DFT results

GaAlNAs (R3m, No. 160) / rev-vdW-DF2 / average DOS within approximately ±0.2 eV of the Fermi level 0.235 states/eV per atom
Ag2CuIn (P3m1, No. 156) / r²SCAN (remark: doubtful: it includes the strain energy of another functional's geometry) / E_f 0.14 eV/atom
Ag2YTe2F (Cmmm, No. 65) / GGA-PBE / average DOS within approximately ±0.2 eV of the Fermi level 0.217 states/eV per atom
La2FeCoSi2 (P-4m2) / LAK (remark: doubtful: it includes the strain energy of another functional's geometry) / E_f -0.37 eV/atom
Al8C3Sn3 (C2/m, No. 12), at p = 5 GPa / r²SCAN (remark: doubtful) / average DOS within approximately ±0.4 eV of the Fermi level 0.228 states/eV per atom
wurtzite-stannite MgCu2SiSe4, uniaxially strained by -1.5% along [100] / PET-OMat-S (machine-learned potential) / average volume per atom 22.4 Å^3/atom; vs measured: unstrained MgCu2SiSe4 (Pmn21): volume = 21.98 Å³/atom (293 K, diffraction)
Bi6Te5Se (P3m1), -3% biaxial strain in the (0001) plane, other dimensions held / HSE06@PBE (remark: doubtful: the k-points may have missed a band edge, or a crossing of bands) / computed Eg^dir 0.252 eV
Ba2ZrTiO6 (P4/mmm, No. 123), +3% isotropic strain within the (110) plane / GGA-PBE / lattice parameter a 5.860 Å / lattice parameter c 4.274 Å / calculated density 5.774 g/cm^3 / average nearest-neighbour interatomic distance 2.223 Å / smallest first-neighbour distance of barium 2.930 Å / d_max from Ba to its first coordination shell 3.011 Å
ordered Hf0.25Zr0.75O2 (Pmm2, No. 25), +2% isotropic strain within the (010) plane / GGA-PBE / lattice parameter a 3.690 Å / lattice parameter b 7.120 Å / lattice parameter c 5.384 Å / calculated density 6.811 g/cm^3 / average nearest-neighbour interatomic distance 2.065 Å / smallest first-neighbour distance of oxygen 2.052 Å
YInAlN3 (C2/m) / HSE06@PBE / computed Eg^dir 2.922 eV
Mo6SnS8 Chevrel phase / GGA-PBEsol (remark: doubtful) / average DOS within approximately ±0.4 eV of the Fermi level 0.470 states/eV per atom
hexagonal tungsten mononitride (P-6m2, No. 187), applied [11-20]–[0001] shear of +3.6% / GGA-PBE / average DOS within approximately ±0.2 eV of the Fermi level 0.526 states/eV per atom / Fermi velocity averaged over the Fermi surface 6.808 10⁵ m/s / strain energy 4.561 meV per atom / τ_shear 4.062 GPa